DFT results

Crystal  Space group  Case  measured  Method  Remark  Result
ZrSi2  Cmcm  +3.6% biaxial strain in the (001) plane  -  PET-OMAD-S (machine-learned potential)  -  strain energy 27.40 meV per atom; mean in-plane stress (negative in compression) 7.300 GPa
CaZn2  #191  -  CaZn2 (Imma): formation enthalpy = -22.5 kcal/mol (298 K)  r2SCAN  -  E_f -0.28 eV per atom
In2GaNAs2  #44  +0.8% biaxial strain in the (010) plane  -  PBE  -  cell volume per atom 22.7 Å³ per atom
Al2AsSb  #115  -  -  PET-OMAD-S+D3(BJ) (machine-learned potential)  -  cell volume per atom 25.1 Å³ per atom
NiSi2 (nickel disilicide)  #225  +1.5% biaxial strain in the (001) plane  -  GFN1-xTB (tight binding)  -  strain energy 0.927 meV per atom; mean in-plane stress (negative in compression) 0.358 GPa
RuCoAl2  P4/mmm  +4.5% shear strain between [110] and [001]  -  r2SCAN  without LO-TO splitting  highest optical phonon frequency at Γ 398 1/cm
Co2NiIn  #139  -  -  SevenNet-0 (machine-learned potential)  -  C44 41.19 GPa; Poisson's ratio (Voigt–Reuss–Hill average) 0.407
Ta2PdS6  -  atomically thin sheet  -  WC  -  electron work function 5.55 eV
CdZnAl4O8  F-43m  -  -  LDA  doubtful  hole effective mass (harmonic mean over directions) 0.871 m0
B6N5P  #187  -  -  LDA  -  electron effective mass m* 0.12 m0
CoCuAl2  #123  -  -  r2SCAN  -  net magnetic moment μ 0.16 μB/atom
HfGeO4 (hafnium germanate)  #65  +5.4% shear strain between [001] and [100]  -  GW (G0W0 from PBE)  -  calculated energy band gap 3.23 eV
CuSnAl2S5  #156  -  -  rev-vdW-DF2  -  cell length a 3.579 Å; length of lattice vector c 14.98 Å; mass per unit volume 3.961 g cm⁻³; mean nearest-neighbour distance 2.450 Å; minimum distance from Al to its nearest neighbors 2.340 Å; longest Al bond length in the first coordination shell 2.617 Å
c-silicon  -  -  volume = 20.02 Å³/atom (298 K, diffraction)  r2SCAN  -  cell volume per atom 20.2 Å³ per atom
SnGeSi2O8  Cmm2  -2% biaxial strain in the (001) plane  -  r2SCAN  -  calculated E_g (direct) 3.527 eV
cinnabar-type mercuric oxide  -  -0.75% biaxial strain in the (0001) plane  -  PBE+D3(BJ)  -  strain energy 0.488 meV per atom; mean in-plane stress (negative in compression) -0.398 GPa
FeCoNi6  P4/mmm  -  -  MACE-MPA-0 (machine-learned potential)  without LO-TO splitting  highest optical phonon frequency at Γ 264 1/cm
In2GaN3  #164  +0.75% biaxial strain in the (10-10) plane  -  PET-OMAD-S (machine-learned potential)  -  cell volume per atom 11.6 Å³ per atom
HfSi5N8  #6  +3.6% biaxial strain in the (001) plane, other dimensions held  -  PET-MAD-S 1.6+D3(BJ) (machine-learned potential)  -  strain energy 41.21 meV per atom; mean in-plane stress (negative in compression) 15.35 GPa
Ga2SeS  #187  -  -  revPBE+D3(BJ)  -  cell volume per atom 22.5 Å³ per atom
W3S5Te  -  sheet, +1.5% biaxial strain in its plane  -  HSE06  -  calculated E_g (direct) 2.168 eV
ScAlO3 (scandium aluminate)  #8  -  -  SevenNet-l3i5+D3(BJ) (machine-learned potential)  -  min. optical phonon freq. at Γ (imag. as negative) 112.2 1/cm
PbSiGe2  #115  -  -  rev-vdW-DF2  -  DOS near E_F (about ±0.2 eV) 0.120 states/eV per atom
SrHfO3  Imma  -  SrHfO3 (Pnma): band gap = 6.1 eV (film, spectroscopic ellipsometry)  HSE06  -  calculated E_g (direct) 5.683 eV
CuGa5Se8  #111  on the lattice of CuIn5Se8  -  PBEsol  -  mean nearest-neighbour distance 2.464 Å; mean bond length between the Ga site and its 4 nearest neighbours 2.502 Å
In3GaSe4  #156  -0.75% uniaxial strain along [1-100]  -  PBE+D3(BJ)  -  cell length a 3.942 Å; length of lattice vector c 16.63 Å; mass per unit volume 5.393 g cm⁻³; mean nearest-neighbour distance 2.611 Å; minimum distance from Ga to its nearest neighbors 2.530 Å; longest Ga bond length in the first coordination shell 2.626 Å
MgCd2ZnS4  #6  +1.2% biaxial strain in the (001) plane  -  PBEsol  -  min. optical phonon freq. at Γ (imag. as negative) 44.56 1/cm; mean electronic dielectric constant ε_∞ 5.584; static refractive index n(0) averaged over directions 2.363
CsYOS  #25  -  -  PBE  doubtful  hole effective mass (harmonic mean over directions) 0.934 m0
PbSn  #119  -  -  PET-MAD-S 1.6 (machine-learned potential)  without LO-TO splitting  highest optical phonon frequency at Γ 93 1/cm
Sc2PbZrO6  #155  -  -  PBEsol  -  cell length a 5.647 Å; length of lattice vector c 13.76 Å; mass per unit volume 6.349 g cm⁻³; mean nearest-neighbour distance 2.051 Å
BiFeO3 (bismuth ferrite)  #160  -  -  revTPSS  -  electron effective mass m* 1.44 m0
LaBi2  #65  -  -  MACE-MPA-0 (machine-learned potential)  -  E_f -0.75 eV per atom